Calculated properties

compound, symmetry, functional, remark, result, experiment
gallium aluminum phosphide GaAlP2, R3m, DFT-LDA, -, elastic constant C33 178.8 GPa; elastic constant C44 46.29 GPa; Poisson's ratio (Hill average) 0.254; Vickers hardness (empirical estimate) 7.930 GPa; longitudinal speed of sound in a polycrystal 6.932 km/s; transverse speed of sound in a polycrystal 3.980 km/s, -
alpha-SnO, -, r2SCAN+rVV10, -, elastic constant C33 41.29 GPa; elastic constant C44 32.90 GPa; Poisson's ratio (Hill average) 0.228, -
wurtzite BP, P6_3mc, DFT-LDA, -, elastic constant C33 481.8 GPa; elastic constant C44 137.9 GPa, -
cadmium zinc sulfide CdZnS2, R3m, DFT (PBE), -, elastic constant C33 110.8 GPa; elastic constant C44 19.76 GPa; Poisson's ratio (Hill average) 0.331; longitudinal speed of sound in a polycrystal 4.548 km/s; transverse speed of sound in a polycrystal 2.285 km/s; elastic Debye temperature 267.5 K, -
cadmium zinc selenide CdZn2Se3, P3m1, r2SCAN+D3(BJ), -, elastic constant C33 115.7 GPa; elastic constant C44 19.55 GPa; Poisson's ratio (Hill average) 0.333; longitudinal speed of sound in a polycrystal 4.116 km/s; transverse speed of sound in a polycrystal 2.060 km/s; elastic Debye temperature 238.1 K, -
zirconium titanium nitride ZrTiN2, P4/mmm, DFT-LDA, doubtful, elastic constant C33 635.1 GPa, -
GaAlAsSb, P3m1, DFT (PBEsol), -, elastic constant C33 127.8 GPa; elastic constant C44 27.06 GPa, -
1T-PtSe2, -, DFT-LDA, -, elastic constant C33 63.43 GPa; elastic constant C44 48.18 GPa, "PtSe2 (layered, P-3m1): C33 31.8 GPa (film, low-frequency Raman and coherent phonon spectroscopy)"